First-principles data

* ordered AlP0.5As0.5 [Pm, monoclinic]: DFT-PBEsol lowest zone-center optical phonon frequency (negative if imaginary) 68.87 cm-1
* AlSb [F-43m, cubic]: PBEsol+D3(BJ)-ATM volume 28 Å3/atom; vs expt.: volume = 28.86 Å³/atom (diffraction)
* hcp Ru: DFT-PBE electronic density of states near the Fermi level (within about 0.2 eV) 0.772 states/eV per atom, mean Fermi velocity ⟨vF⟩ 7.039 10⁵ m/s
* NiAl [P213, cubic], cell parameters taken from PtAl: DFT-r2SCAN ⟨dNN⟩ 2.523 Å, average Ni-site bond length (7 nearest neighbors) 2.615 Å
* RbBr [Pm-3m, cubic], +2% biaxial (001) strain at constant perpendicular cell length: GW (G₀W₀@PBE) calculated electronic band gap 6.7 eV; vs expt.: unstrained RbBr (rock salt, Fm-3m): band gap = 7.2 eV (mostly low-temperature values)
* La2RuAlO6 [R-3], -1.5% uniaxial strain along [0001]: DFT-PBEsol a-axis lattice constant 5.560 Å, c 12.82 Å, density 7.286 g/cm³, ⟨dNN⟩ 2.012 Å, shortest O nearest-neighbour distance 1.894 Å, d_max from O to its first coordination shell 2.032 Å
* V2MnCoBi2 [R3m, rhombohedral]: MACE-MPA-0 (machine-learned potential) (remark: without LO-TO splitting) maximum zone-center phonon frequency (no LO-TO splitting) 234 cm-1
* CrVO4-III: PBE+U maximum local spin moment 2.821 Bohr magnetons; vs expt.: ordered moment = 2.1 μB (CrVO4 type, for Cr, neutron diffraction)
* orthorhombic PtSi [Pnma]: DFT-PBEsol electronic density of states near the Fermi level (within about 0.2 eV) 0.232 states/eV per atom
* Ti2YScO6 [P3m1, trigonal]: SevenNet-l3i5 (machine-learned potential) E_form -3.0 eV per atom
* SrCo2As2 [I4/mmm, tetragonal]: MACE-MPA-0 (machine-learned potential) volume 18 Å3/atom
* MgEu [Pm-3m, cubic], -3% uniaxial deformation along [001], cell otherwise fixed: DFT-r2SCAN magnetization M 3.6 Bohr magnetons per atom
* ordered Zn0.75Hg0.25S0.25Te0.75 [P3m1, trigonal]: DFT-PBE (remark: doubtful: it includes the strain energy of another functional's geometry) E_form -0.5 eV per atom
* Sr2TiSnO6 [I4/m, tetragonal], +2.4% biaxial (001) strain at constant perpendicular cell length: rigid-ion Morse (force field) (remark: doubtful) strain energy Es 15.75 meV per atom, half-trace of the in-plane stress tensor (compression negative) 7.712 GPa
* Sc2SeTe2 [R-3m]: rev-vdW-DF2 density 5.230 g/cm³, ⟨dNN⟩ 2.830 Å, a-axis lattice constant 3.974 Å, c 29.53 Å, average Sc-site bond length (6 nearest neighbors) 2.837 Å
* NiAs-type MgTe [P63/mmc, hexagonal]: DFT-PBE volume 27 Å3/atom; vs expt.: MgTe (P63mc): volume = 32.42 Å³/atom (diffraction)